Calculated properties

Calculations on Ru2Ir (P-3m1) with DFT-PBEsol yield a density of states within about 0.2 eV of the Fermi level of 0.910 states/eV per atom and a mean Fermi velocity of 6.051 10⁵ m/s. With PW91, we obtain for the (1 1 0) surface of zircon-type BNbO4 (film 6.7 angstroms in thickness) a theoretical smallest direct gap of 2.672 eV. With r2SCAN+rVV10, we obtain for the (1 1 0) surface of c-boron nitride (film 3.8 angstroms in thickness) an ionization potential of 6.5 eV. With revPBE, we obtain for a neutral As vacancy (next to 3 Ga and 1 In) in In2Ga2AlAs5 (Cm) (30-atom cell, from the pure elements) (remark: doubtful: it includes the strain energy of another functional's geometry) a formation energy of 2.4 eV. With DFT-r2SCAN, we obtain for neutral Sn_Ge (site 1 of 7) in Sn4Ge7Si (P3m1) (calculated in a cell of 36 atoms) a density of states within about 0.4 eV of the Fermi level of 0.122 states/eV per atom. With PW91, we obtain for Ti_In in ordered In0.25Al0.75N (P3m1) (1 of 4 replaced) (remark: doubtful: the moment doesn't fit the electron count, so bands are partly filled on this k-mesh) a theoretical widest gap near the Fermi level of 2.019 eV and a theoretical gap between filled and empty levels of 0.000 eV. Calculations on neutral V_Cu in Pt2CuAl (P4/mmm) (calculated in a cell of 32 atoms) with DFT-PBEsol yield a mean outward shift of the defect site's first shell of neighbours of -0.031 Å and a largest shift of a host atom of 0.056 Å. With PET-OMat-S (machine-learned potential), we obtain for Pb_Al in TiCo4Al (F-43m) (1 of 4 replaced) a substitution energy of 2.0 eV. With DFT-r2SCAN, we obtain for HfWCGe (R3m) a lattice constant a of 3.264 Å and a lattice constant c of 18.98 Å. Calculations on the (0 1 0) surface of In3P2Sb (Imm2) (film 19.3 angstroms in thickness) with DFT-r2SCAN yield a mean distance to the nearest neighbour of 2.594 Å, a distance between the film's outermost nuclei of 17.77 Å and a shortest distance between two atoms of 2.541 Å. With WC, we obtain for the (1 1 1) surface of alpha-elemental chromium (film 4.1 angstroms in thickness) (remark: doubtful: it includes the strain energy of another functional's geometry) a surface energy of 3.7 J/m2. Experimentally, Cr (Im-3m) has a mean surface energy of 2.3 J/m² (at the melting point). With GLLB-SC, we obtain for Hf2ZrTiO8 (P-42m) a theoretical band gap of 5.7 eV. Calculations on the (1 0 0) surface of NbGa3 (I4/mmm) (film 3.8 angstroms in thickness) with DFT-PBE yield a density of states within about 0.2 eV of the Fermi level of 0.888 states/eV per atom. With PBE+D3(BJ), we obtain for a 2D form of vanadium(IV) selenide (P-3m1) (N = 2 layers) a work function of 5.0 eV. Measurements on VSe2 (P-3m1) find a work function of 5 eV (film, 1 layer, 300 K, synchrotron photoemission). With DFT-PBE, we obtain for the (0 1 0) surface of PtNiGeSi (P2_1/m) (film 7.2 angstroms in thickness) a work function of 4.7 eV. Calculations on the (11-20) surface of ordered Ga0.5Al0.5P (P3m1) (film 5.7 angstroms in thickness) with DFT (LDA) yield an ionization potential of 5.9 eV. Calculations on Ag2PbSiS4 (Aem2) with RPBE (remark: doubtful: the gap is so narrow that the bands may be inverted) yield a hole mass (harmonic mean over directions) of 0.769 m_e. With HSEsol, we obtain for the (1 1 0) surface of NaCl-type sodium iodide (film 9.0 angstroms in thickness) an electron affinity of 2.2 eV. As measured, NaI (Fm-3m) has an electron affinity of 1.5 eV. Calculations on the (11-20) surface of SnSi5 (P3m1) (4.0-Å-thick slab passivated with hydrogen) with DFT-PBEsol yield an electron affinity of 3.1 eV. Calculations on TaNb2P3 (P-6m2) with LAK yield a density of states within about 0.4 eV of the Fermi level of 0.205 states/eV per atom. With DFT-PBE, we obtain for the (11-20) surface of alpha-germanium(II) telluride (R3m) (film 4.2 angstroms in thickness) a theoretical smallest direct gap of 0.678 eV. With DFT-r2SCAN, we obtain for Hg substituting for In in InAlSb2 (R3m) (1 in 7) (remark: doubtful: it includes the strain energy of another functional's geometry) a substitution energy of 1.0 eV. Calculations on the (11-20) surface of Sn2SiGe3 (P3m1) (6.3-Å-thick slab passivated with hydrogen) with PBE+D3 yield an ionization potential of 4.4 eV. Calculations on the (0 0 1) surface of nickel (Fm-3m) (film 5.3 angstroms in thickness) with DFT-PBE yield a surface energy of 2.3 J/m2. When Ni (Fm-3m) is measured, the mean surface energy is 2.28 J/m².